First-principles data

We ran hybrid DFT (HSE06) on MgSO3·5H2O [P-1, triclinic] and found that its calculated E_g^dir is 6.54 eV.
When the (10-11) surface of S9Sc4Zr5 [P-6m2, hexagonal] is calculated with r2SCAN+rVV10, the surface energy per unit area is 1.57 J m⁻².
We ran r2SCAN+rVV10 on La2Mo2Te5 [P2_1/m, monoclinic] (remark: the magnetic order is undecided) and found that its max. atomic moment is 0.33 Bohr magnetons, its volume magnetization μ_0M is 0.00 T, its magnitude of the spin polarisation of the Fermi-level density of states is 0.00 % and its E(lowest non-FM order) − E(FM) is 0.0 meV per magnetic atom.
We ran r2SCAN+rVV10 on Po2Sb2Se [R-3m, rhombohedral] and found that its compression modulus is 35 GPa.
We ran r2SCAN+rVV10 on Mg9SiSb2N2 [P-3m1] and found that its calculated density is 3.55 g/cm³, its E_hull (compound itself excluded from the hull) is 46 meV per atom and its atomization energy per atom is 3.15 eV atom⁻¹.
We ran DFT (r2SCAN) on AuHfNaO3 [P-1, triclinic] and found that its magnetization M is 0.00 μB per atom.
We ran r2SCAN+rVV10 on Mg3P4W [P-1, triclinic] and found that its atomic volume is 18.4 A^3/atom.
We ran DFT (r2SCAN) on Tl3LuCd4Zn6Mn2Sc2S18 [P2/m] and found that its magnetization M is 0.00 μB per atom.
We ran DFT (r2SCAN) on F7InPd2 [P-1, triclinic] and found that its calculated VBM–CBM gap is 1.51 eV.
When Nb2Sr [Cmcm, orthorhombic] is calculated with DFT (r2SCAN), the calculated VBM–CBM gap is 0.00 eV.
We ran DFT (r2SCAN) on AlFeTc2 [P4/mmm, tetragonal] and found that its calculated VBM–CBM gap is 0.00 eV.
We ran DFT (r2SCAN) on Ba4Hf5Li2O23Ta6 [P-3m1, trigonal] and found that its calculated density is 9.18 g/cm³, its E_hull (compound itself excluded from the hull) is 82 meV per atom and its atomization energy per atom is 7.02 eV atom⁻¹.
When the (100) surface of Ag3F6MnNO3 [P1, triclinic] is calculated with DFT (r2SCAN) (remark: may be polar), the surface energy per unit area is 0.32 J m⁻².
When ZrTiVO6 [P21/c] is calculated with r2SCAN+U, the formation enthalpy is -3.18 eV atom⁻¹.
When CoGaHfS5 [P-1, triclinic] is calculated with r2SCAN+rVV10, the calculated density is 5.12 g/cm³ and the atomization energy per atom is 4.71 eV atom⁻¹.
When GaLaO6W [P2_1/m, monoclinic] is calculated with DFT (r2SCAN), the magnetization M is 0.00 μB per atom.
We ran r2SCAN+rVV10 on Tl2HgCd3Te5 [Cm] and found that its formation enthalpy is -0.38 eV atom⁻¹.
We ran DFT (PBEsol) on NbNiC [P4/mmm] and found that its shear modulus is 145 GPa and its E is 367 GPa.
We ran hybrid DFT (HSE06) on Al3BiTe3 [C222_1, orthorhombic] and found that its calculated E_g^dir is 1.81 eV.
We ran DFT (r2SCAN) on Co2CuIn2NiZr2 [P-4m2, tetragonal] and found that its E(lowest non-FM order) − E(FM) is 20 meV per magnetic atom.
We ran DFT (r2SCAN) on the (001) surface of K3LiGe2Si2 [Pnma] and found that its ionisation energy is 2.35 eV.
We ran r2SCAN+U on Fe2NiO6Si [P-1, triclinic] and found that its calculated E_g^dir is 2.47 eV.
When TiVO3 [R3c] is calculated with r2SCAN+U, the formation enthalpy is -2.89 eV atom⁻¹.
When CuMgMnPtSe4 [P-3m1, trigonal] is calculated with r2SCAN+rVV10, the calculated density is 7.06 g/cm³, the E_hull (compound itself excluded from the hull) is 46 meV per atom, the atomization energy per atom is 4.02 eV atom⁻¹ and the Fermi-level density of states is 0.15 per eV per atom.
When Cr3O12V5 [I2_13, cubic] is calculated with r2SCAN+U, the calculated density is 4.87 g/cm³.
When Co2Ge2Mg [I4/mmm, tetragonal] is calculated with DFT (r2SCAN), the formation enthalpy is -0.09 eV atom⁻¹.
When InMg3N3 [Pnma, orthorhombic] is calculated with DFT (r2SCAN), the calculated density is 4.21 g/cm³, the E_hull (compound itself excluded from the hull) is 23 meV per atom and the atomization energy per atom is 3.79 eV atom⁻¹.
When CdTe [Pbca] is calculated with HSE06+D3, the atomic volume is 33.7 A^3/atom. In experiments on CdTe (F-43m), the volume is 34.01 Å³/atom (diffraction).
We ran r2SCAN+rVV10 on Nb3SbS6 [P-6m2] and found that its atomic volume is 20.8 A^3/atom.
We ran DFT (r2SCAN) on Ca2Se4Ti [Fd-3m, cubic] and found that its calculated VBM–CBM gap is 2.02 eV.
We ran r2SCAN+rVV10 on Bi2Pd2Sn [C2/m, monoclinic] and found that its formation enthalpy is -0.30 eV atom⁻¹.
When ordered ZnTe0.5Se0.5 [R3m, rhombohedral] is calculated with HSE06, with r2SCAN's spin-orbit correction, the calculated energy gap of the cell's light-absorbing material is 1.29 eV. In experiments on ZnTe0.5Se0.5 (alloy, F-43m), the band gap is 2.3 eV.